Computed values

In3Ga2Tl2P7 (R3m) was studied in DFT-HSE06, where its theoretical minimum vertical band gap equals 0.733 eV and its direction-averaged hole mass m_h (harmonic mean) equals 0.152 mₑ.

2H-WSe₂ was studied in DFT (LDA), where its theoretical minimum vertical band gap equals 1.470 eV. When it is measured, the smallest direct gap is 1.71 eV (2H, 77 K, A exciton transition energy, exciton binding not added).

rhombohedral SrSe (R3m, No. 160) was studied in evGW0@r²SCAN, where its theoretical minimum vertical band gap equals 4.013 eV. As measured, SrSe (Fm-3m) has a smallest direct gap of 4.47 eV (single crystal, optical spectra).

orthorhombic B₄PAsSb₂ (Pmm2, No. 25) (pressurized to 12 GPa) was studied in B1WC, where its theoretical minimum vertical band gap equals 0.969 eV.

tetragonal BaLaS₂F (P4/nmm, No. 129) (-0.5% (100) biaxial strain) was studied in revPBE0, where its theoretical minimum vertical band gap equals 2.150 eV, its strain-induced change in total energy equals 0.407 meV/atom and its mean in-plane normal stress in the tension-positive convention equals -0.490 GPa.

Within DD-r²SCANH+SOC, Sr2AlNbO6 (I4/m) is found to have a theoretical minimum vertical band gap of 5.518 eV.

Within DFT-HSE06, rhombohedral HfTeCl₂ (R3m, No. 160) is found to have a theoretical minimum vertical band gap of 2.530 eV.

Within DD-RSH-CAM, rhombohedral Ga₃PO₇ (R3m, No. 160) is found to have a theoretical minimum vertical band gap of 7.573 eV.

Within r²SCAN0, trigonal RbHgBiF₆ (P312, No. 149) is found to have a theoretical minimum vertical band gap of 6.034 eV.

Within DFT-HSE06, orthorhombic BaAu₂SnSe₄ (I222, No. 23) is found to have a theoretical minimum vertical band gap of 1.462 eV.

Within DFT-HSE06, SrPb5Te6 (C2/m) (on the lattice of SrSn5Te6) is found to have a theoretical minimum vertical band gap of 1.428 eV.

monoclinic ordered SrGe₂Sb₁.₅As₀.₅ (Cm, No. 8) was studied in vdW-DF3-opt1, where its theoretical minimum vertical band gap equals 0.188 eV.

rhombohedral C₉Si (R3m, No. 160) was studied in DFT-HSE06, where its theoretical minimum vertical band gap equals 4.215 eV.

orthorhombic KO₂Cl (Cmcm, No. 63) was studied in DFT (LDA), where its theoretical minimum vertical band gap equals 2.641 eV.

Within DFT-HSE06, orthorhombic Sc₄GaAlN₆ (Amm2, No. 38) is found to have a theoretical minimum vertical band gap of 1.717 eV.

zinc-blende CdS (F-43m, No. 216) (uniaxial strain ε = -1.5% along [111]) was studied in DD-r²SCANH, where its theoretical minimum vertical band gap equals 2.396 eV. When unstrained CdS (cubic, F-43m) is measured, the band gap is 2.5 eV (298 K).